Simulation summary

Task: estimate the r2SCAN+rVV10 result for InErTe2 (R-3m, #166).
Answer: volume per atom 32.6 Å³ per atom

Task: estimate the r²SCAN result for RhZrP (Pnma, #62).
Answer: volume per atom 15.3 Å³ per atom

Task: estimate the r²SCAN result for Ba2CaMoO6 (Fm-3m).
Answer: volume per atom 14.8 Å³ per atom
Experiment gives it a volume of 14.71 Å³/atom (diffraction).

Task: estimate the r²SCAN result for Hf3Sc (P63/mmc, #194) (treated as non-magnetic).
Answer: volume per atom 22.5 Å³ per atom

Q: What does r²SCAN give for Mn2DyO6 (P-31m, #162)?
A: The volume per atom is 11.1 Å³ per atom.

Task: estimate the r2SCANh result for FeAl2O4 (iron aluminate) (I41/amd, #141).
Answer: volume per atom 9.6 Å³ per atom
In the lab, FeAl2O4 (Fd-3m) shows a volume of 9.69 Å³/atom (diffraction).

Task: estimate the r²SCAN result for CuSi26C27 (F-43m, #216).
Answer: volume per atom 10.4 Å³ per atom

Task: estimate the GGA-PBEsol result for Mg32MnPt16Sn15 (Fmm2).
Answer: volume per atom 19.2 Å³ per atom

Task: estimate the r²SCAN result for SnGaNb4C2 (P-6m2, #187).
Answer: volume per atom 15.2 Å³ per atom

Q: What does r²SCAN give for VTa4Si3 (I4/mcm, #140)?
A: The volume per atom is 15.1 Å³ per atom.

Q: What does r2SCAN+rVV10 give for In2Tl2Rb (I4/mmm, #139)?
A: The volume per atom is 32.3 Å³ per atom.

Q: What does r²SCAN give for MgAg2GeTe4 (I-42m, #121)?
A: The volume per atom is 31.9 Å³ per atom.

Task: estimate the r²SCAN result for Ga2CaGe2O8 (C2/c, #15).
Answer: volume per atom 14.3 Å³ per atom

Task: estimate the LDA result for ScGe3 (Cmcm).
Answer: volume per atom 17.4 Å³ per atom

Task: estimate the optB88-vdW result for 1T-chromium diselenide.
Answer: volume per atom 20.5 Å³ per atom

Q: What does r²SCAN give for Ir4Al3Si (I4/mmm)?
A: The volume per atom is 13.4 Å³ per atom.

Q: What does r2SCAN+U give for BiTiNbO6 (P1)?
A: The volume per atom is 13.5 Å³ per atom.

Task: estimate the r2SCAN+rVV10 result for Sc4Sb3Te (Cmmm).
Answer: volume per atom 25.2 Å³ per atom

Q: What does r²SCAN give for PbRbPS4 (P212121, #19)?
A: The volume per atom is 27.7 Å³ per atom.
Experiment gives it a volume of 26.44 Å³/atom (153 K, diffraction).

Task: estimate the r²SCAN result for PaCo3 (Pm-3m).
Answer: volume per atom 13.6 Å³ per atom

Task: estimate the r²SCAN result for V6IrSi (Pm-3).
Answer: volume per atom 13.1 Å³ per atom

Q: What does r²SCAN give for RuBa2O3 (Immm, #71)?
A: The volume per atom is 17.6 Å³ per atom.

Task: estimate the r2SCAN+rVV10 result for Bi2Gd3O8 (Cm, #8).
Answer: volume per atom 15.4 Å³ per atom

Task: estimate the PBE0 result for PbCa7Sr24O32 (R3m, #160).
Answer: volume per atom 16.5 Å³ per atom

Q: What does r²SCAN give for Ga2Sr3O6 (R3c, #161)?
A: The volume per atom is 16.0 Å³ per atom.

Q: What does r²SCAN give for AlCaSr2O4F (Ima2, #46)?
A: The volume per atom is 13.4 Å³ per atom.

Task: estimate the r²SCAN result for BaAg2Bi2 (P4/nmm).
Answer: volume per atom 29.4 Å³ per atom

Task: estimate the r²SCAN result for Rh2TaCa (P4/mmm, #123).
Answer: volume per atom 18.3 Å³ per atom

Q: What does r2SCAN+rVV10 give for Ga2Zr (Cmmm, #65)?
A: The volume per atom is 17.5 Å³ per atom.
When it is measured, the volume is 17.69 Å³/atom (diffraction).

Task: estimate the r2SCAN+U result for V8In7FeO28 (P1, #1).
Answer: volume per atom 13.3 Å³ per atom

Q: What does r²SCAN give for V3LaO9 (C2221, #20)?
A: The volume per atom is 16.2 Å³ per atom.

Q: What does r²SCAN give for IrNaGe (P4/nmm, #129)?
A: The volume per atom is 19.5 Å³ per atom.